Computed values

Formula, Space group, System, Functional, Result, experiment
Sb2SeTe2, R3m, -, MACE-MPA-0+D3(BJ) (machine-learned potential), bulk modulus 38 GPa, "Sb2SeTe2 (R-3m): bulk modulus = 44 GPa (powder, high-pressure X-ray diffraction)"
Mg4SSeTe2, "P4/mmm, No. 123", -, DFT (PBE), density 4.141 g/cm³; mean distance to the nearest neighbour 2.770 Å; lattice constant a 4.038 Å; lattice constant c 11.39 Å; mean distance from the Mg site to its 6 nearest neighbours 2.855 Å, -
elemental iron (Fe), "I4/mmm, No. 139", +3.38% [110]/[001] shear strain, DFT (PBEsol), density of states within about 0.4 eV of the Fermi level 1.341 states/eV per atom; largest spin moment on one atom 1.632 μB, "unstrained Fe (γ (fcc), Fm-3m): ordered moment = 0.7 μB (for Fe, approximate, metastable γ-Fe at low temperature)"
AuNiPdSn, "P3m1, No. 156", (11-20)-plane biaxial strain: +2.4%, PET-MAD-S 1.6 (machine-learned potential), "energy relative to the unstrained cell 7.563 meV/atom; mean in-plane stress, positive in tension 2.568 GPa", -